Calculated properties

At the PBE level, Na2Mn2S3 (P21/m) shows a max. atomic moment of 3.39 Bohr magnetons, a magnetization of 0.00 T and an energy of the lowest non-ferromagnetic order relative to the ferromagnetic state of -551 meV per magnetic atom.
According to r2SCAN, titanium(III) oxyfluoride (C2/m) (remark: the magnetic order is undecided) has a max. atomic moment of 0.27 Bohr magnetons, a magnetization of 0.00 T, an absolute value of the spin polarization at EF of 0.0 % and an energy of the lowest non-ferromagnetic order relative to the ferromagnetic state of -4 meV per magnetic atom.
At the r2SCAN level, Ac2MgAg (Fm-3m) shows an average volume per atom of 33.2 A^3/atom.
According to r2SCAN, Ca2NiN2 (I4/mmm) has a net magnetization of 0.00 μ_B/atom.
According to PBE, titanium(II) sulfide (P-6m2) has an average volume per atom of 14.9 A^3/atom. Experiment gives TiS (R-3m) a volume of 14.86 Å³/atom (diffraction).
At the r2SCAN level, tungsten(IV) chloride (C2/m) shows a ρ_calc of 4.36 g/cm³, a signed distance to the hull of all other phases (positive above) of -12 meV per atom and a cohesive energy of 3.68 eV atom⁻¹. As measured, WCl4 (C2/m) has a density of 4.62 g/cm³ (288 to 298 K) and a cohesive energy of 3.76 eV per atom (heats of formation).
According to r2SCAN, CoFe5O8 (R-3m) has a formation enthalpy of -1.60 eV atom⁻¹.
According to r2SCAN, LiAgF3 (P-1) has an average volume per atom of 13.1 A^3/atom.